{"formula": "Ge3 Si1(100)", "sg": "#115", "case": "film thickness: 5.9 Å, termination: H", "xc": "GGA-PBEsol", "E_vac − E_VBM [eV]": 4.61}
{"formula": "Ag1 Cu1 Pd1 Sn1(100)", "sg": "#31", "case": "t_film = 9.0 Å", "xc": "GGA-PBE", "mean density of states in a window of roughly ±0.2 eV centred on E_F [states/eV per atom]": 0.379}
{"formula": "Ga5 In1 N6", "sg": "#156", "case": "neutral N vacancy defect (site 1 of 6), 36-atom supercell", "xc": "GGA-PBE", "calculated largest gap near E_F [eV]": 0.837, "calculated HOMO-LUMO energy gap ΔE_HL [eV]": 0.000}
{"formula": "Ba1 Ga1 Sn4", "sg": "#156", "xc": "rVV10", "remark": "doubtful: it includes the strain energy of another functional's geometry", "E_form [eV per atom]": -0.28}
{"formula": "Li1 Mg1 N1", "sg": "#62", "case": "neutral Li vacancy defect, pure-element reservoirs, 24-atom supercell", "xc": "LDA", "remark": "doubtful: it includes the strain energy of another functional's geometry", "E_form [eV]": 2.21}
{"formula": "Br1 Cl3 Mg2", "sg": "#12", "case": "ultrathin sheet, number of layers: 2", "xc": "HSE", "electron affinity (EA) [eV]": 1.98}
{"formula": "Cd2 Hg3 Te6 Zn1", "sg": "#8", "xc": "LDA", "shortest interatomic distance [Å]": 2.611}
{"formula": "Pt2InAs", "sg": "Pmn21", "xc": "PET-OMAD-S (machine-learned potential)", "remark": "without LO-TO splitting", "highest Γ-point phonon frequency [cm^-1]": 237}
{"formula": "Hf1 N3 Ti2", "sg": "#164", "xc": "SevenNet-l3i5 (machine-learned potential)", "C44 [GPa]": 149.4, "isotropic Poisson ratio (VRH)": 0.291}
{"formula": "Bi2 Li1", "sg": "#63", "xc": "rVV10", "mean density of states in a window of roughly ±0.2 eV centred on E_F [states/eV per atom]": 0.417}
{"formula": "As1 Ga1 In1 Sb1", "sg": "#156", "case": "Ge at the As position, site fraction 1/9", "xc": "LDA", "unit cell dimension a [Å]": 4.255, "c-axis length [Å]": 7.039, "average distance from the dopant site to its 4 nearest neighbors [Å]": 2.525, "ΔV/V (per-atom volumes) [%]": -0.266}
{"formula": "InGa2P3", "sg": "P63mc", "case": "neutral In vacancy, 36-atom cell", "xc": "r2SCAN+D3(BJ)", "remark": "doubtful", "total magnetization of the cell [μ_B]": 1.027}
{"formula": "GaAlAsBi", "sg": "R3m", "case": "Zn substituting for Ga, 1 in 7", "xc": "GGA-PBEsol", "mean density of states in a window of roughly ±0.4 eV centred on E_F [states/eV per atom]": 0.114}
{"formula": "Be1 S3 Se1 Zn3(11-20)", "sg": "#156", "case": "t_film = 3.7 Å", "xc": "GGA-PBEsol", "specific surface energy [J/m²]": 0.34}
{"formula": "Al2 As3 Ga1", "sg": "#44", "case": "neutral Al vacancy defect, pure-element reservoirs, 30-atom supercell", "xc": "GGA-PBEsol", "E_form [eV]": 3.92}
{"formula": "WTiO4", "sg": "P21/c", "case": "(001) surface, 7.4 Å film", "xc": "GGA-PBEsol", "mean distance to the closest neighbouring atom [Å]": 1.888, "film thickness t from the outermost nuclear positions [Å]": 6.288, "shortest interatomic distance [Å]": 1.824}
{"formula": "Hf1 O4 Ti1", "sg": "#150", "xc": "GGA-PBEsol", "max. Γ phonon freq. (computed cell) [cm^-1]": 978.9}
{"formula": "Cu2O", "sg": "Pn-3m", "xc": "GGA-PBE", "calculated largest gap near E_F [eV]": 0.599, "calculated HOMO-LUMO energy gap ΔE_HL [eV]": 0.599, "expt.": "band gap = 2.1 eV (298 K)"}
{"formula": "Cd3Hg3S3Te2Se", "sg": "P31m", "xc": "RPBE", "max. Γ phonon freq. (computed cell) [cm^-1]": 239.1}
{"formula": "Hf4 Se10 Ti1", "sg": "#12", "case": "ultrathin sheet, number of layers: 2", "xc": "PBE+D3(BJ)", "cleavage energy [J/m²]": 0.47}
{"formula": "Ge2 Ir1 Ni1 Ru2(001)", "sg": "#115", "case": "t_film = 6.2 Å", "xc": "GGA-PBEsol", "remark": "doubtful: it includes the strain energy of another functional's geometry", "specific surface energy [J/m²]": 1.69}
{"formula": "rock-salt HfN", "sg": "Fm-3m", "case": "neutral Hf vacancy, 32-atom cell", "xc": "GGA-PBEsol", "mean outward displacement of first-shell atoms from the defect site [Å]": 0.049, "maximum host-atom displacement [Å]": 0.050}
{"formula": "Y2AlSi2", "sg": "C2/m", "case": "Zn substituting for Si, 1 in 14", "xc": "r2SCAN+SOC", "remark": "doubtful: it includes the strain energy of another functional's geometry", "substitution energy [eV]": 0.99}
{"formula": "zinc-blende CdSe", "sg": "F-43m", "xc": "GGA-PBEsol", "m_e* [mₑ]": 0.05, "expt.": "CdSe (F-43m): electron mass = 0.119 m_e (film, doped, 10.5 nm, 4.2 K, cyclotron resonance)"}
{"formula": "As5 Ga1 In5 Sb1", "sg": "#156", "case": "neutral Ga vacancy defect, pure-element reservoirs, 48-atom supercell", "xc": "GGA-PBEsol", "E_form [eV]": 2.86}
{"formula": "C3 N1 Ta2 V2", "sg": "#42", "xc": "GGA-PBE", "mean density of states in a window of roughly ±0.4 eV centred on E_F [states/eV per atom]": 0.790, "alloy formation enthalpy from the Pmm2 parent compounds TaVN2 and TaVC2 [meV atom⁻¹]": 1.881}
{"formula": "Mn1 Pt1 S4", "sg": "#10", "xc": "LDA", "largest atomic spin magnetic moment [μ_B]": 2.654}
{"formula": "cristobalite-like GeSe2(110)", "sg": "#122", "case": "t_film = 10.2 Å", "xc": "GGA-PBEsol", "electron affinity (EA) [eV]": 4.68}
{"formula": "As4 Ga3 In3 Sb2(010)", "sg": "#8", "case": "t_film = 12.8 Å", "xc": "LDA", "remark": "doubtful: it includes the strain energy of another functional's geometry", "specific surface energy [J/m²]": 0.69}
{"formula": "Pt1 S3 Se3 Sn2", "sg": "#8", "case": "ultrathin sheet, 1 layer thick", "xc": "rVV10", "remark": "doubtful", "E_vac − E_VBM [eV]": 5.90}
{"formula": "Cs2SnBr3I3", "sg": "Fmm2", "xc": "PET-OMAD-S (machine-learned potential)", "E_form [eV per atom]": -1.23}
{"formula": "Cd1 K4 P2", "sg": "#166", "case": "neutral K vacancy defect (9-fold site), 28-atom supercell", "xc": "PBE0", "remark": "doubtful", "calculated largest gap near E_F [eV]": 1.396}